SbGa₂As₃ (P3m1) | rSCAN | DOS within ~0.2 eV of EF: 0.263 states/eV per atom
Pt4GeSi3 (Pm) | r2SCAN+rVV10 | DOS within ~0.2 eV of EF: 0.215 states/eV per atom
Ni-Cu-Sn compound Ni₃Cu₃Sn₂ (R3m) | GGA-PBEsol | DOS within ~0.2 eV of EF: 0.455 states/eV per atom
Ag2PbGeO4 (P-3m1), at 4 GPa | PBE+D3 | DOS within ~0.2 eV of EF: 0.350 states/eV per atom
BaMn₂Sb₂ (barium manganese antimonide) (I4/mmm), uniaxial strain ∥ [110]: -1.2% | GGA-PBE (remark: not the ground state) | DOS within ~0.2 eV of EF: 0.817 states/eV per atom | spin polarization around the Fermi energy: -39.59 % | highest spin moment of any atom: 4.062 μB [experiment: unstrained BaMn2Sb2 (tetragonal ThCr2Si2-type, I4/mmm): ordered moment = 3.83 μB (single crystal, for Mn, 6 K, single-crystal neutron diffraction)]
BiTaC₂ (bismuth tantalum carbide) (P6₃mc) | DFT-LDA (remark: doubtful) | DOS within ~0.2 eV of EF: 0.182 states/eV per atom
Cd-Au-Sn compound CdAu₂Sn (F4̄3m), keeping the CdZn₂Sn lattice | DFT-LDA (remark: doubtful) | DOS within ~0.2 eV of EF: 0.358 states/eV per atom
Co-Fe-Mg compound Co₂FeMg (P4/mmm) | GGA-PBEsol | DOS within ~0.2 eV of EF: 0.787 states/eV per atom | Fermi velocity averaged over the Fermi surface: 2.307 10⁵ m/s | spin polarization around the Fermi energy: -19.68 % | highest spin moment of any atom: 2.504 μB
SrAl₂Si₂ (strontium aluminum silicide) (P3̄m1), uniaxial ε_[0001] = +2%, ε⊥ = 0 | PW91 | DOS within ~0.2 eV of EF: 0.122 states/eV per atom
Si₂GeSn (P3m1), -4.5% (0001) biaxial strain, out-of-plane dimension fixed | DFT-LDA | DOS within ~0.2 eV of EF: 0.223 states/eV per atom | E(ε) − E(0): 51.21 meV/atom | average in-plane stress (tensile positive): -8.824 GPa
Pt3NiAl4 (R3), -2.4% biaxial strain in the (0001) plane | GGA-PBEsol (remark: doubtful) | DOS within ~0.2 eV of EF: 0.184 states/eV per atom
WC-type molybdenum mononitride (P6̄m2) | r2SCAN+rVV10 | DOS within ~0.2 eV of EF: 0.522 states/eV per atom
Fe-Ni compound Fe₃Ni₅ (Pm) | GGA-PBEsol | DOS within ~0.2 eV of EF: 1.002 states/eV per atom | spin polarization around the Fermi energy: -56.99 % | highest spin moment of any atom: 2.600 μB
Pb₂ZrRuO₆ (lead zirconium ruthenium oxide) (P4/mmm) | DFT-LDA | DOS within ~0.2 eV of EF: 0.414 states/eV per atom | spin polarization around the Fermi energy: -3.59 % | highest spin moment of any atom: 0.884 μB
Ga₂NI (P6̄m2) | r2SCAN+rVV10 | DOS within ~0.2 eV of EF: 0.154 states/eV per atom
K-La-Bi compound KLaBi (I4/mmm) | PBE+D4 | DOS within ~0.2 eV of EF: 0.668 states/eV per atom
Pd-Pt-Ni compound PdPtNi₆ (Pmm2) | revPBE | DOS within ~0.2 eV of EF: 1.803 states/eV per atom | spin polarization around the Fermi energy: -79.64 % | highest spin moment of any atom: 0.753 μB
Li₄NbO₄ (lithium niobium oxide) (I4/m), (001) plane strained biaxially by +1.5% | GGA-PBEsol (remark: doubtful: the k-mesh, or the interpolation on it, may be too coarse) | DOS within ~0.2 eV of EF: 0.030 states/eV per atom
MoNbO₄ (molybdenum niobium oxide) (Cmmm) | revTPSS | DOS within ~0.2 eV of EF: 0.583 states/eV per atom
Na4PNF2 (P3m1) | PBE+D3 | DOS within ~0.2 eV of EF: 0.189 states/eV per atom
NbZrO₄ (niobium zirconium oxide) (P4/mmm), uniaxial strain ∥ [110]: +1.2% | GGA-PBEsol | DOS within ~0.2 eV of EF: 0.718 states/eV per atom | E(ε) − E(0): 1.936 meV/atom | stress along the uniaxial loading direction (positive for tension): 5.040 GPa
Fe2SeTe, sheet | DFT-LDA (remark: doubtful) | DOS within ~0.2 eV of EF: 0.769 states/eV per atom
HfZr₄N₅ (hafnium zirconium nitride) (Immm), pressurized to 4 GPa | optB88-vdW | DOS within ~0.2 eV of EF: 0.312 states/eV per atom
Hf2ZrTiN4 (Cm), +1.6% biaxial strain in the (001) plane | GGA-PBEsol | DOS within ~0.2 eV of EF: 0.395 states/eV per atom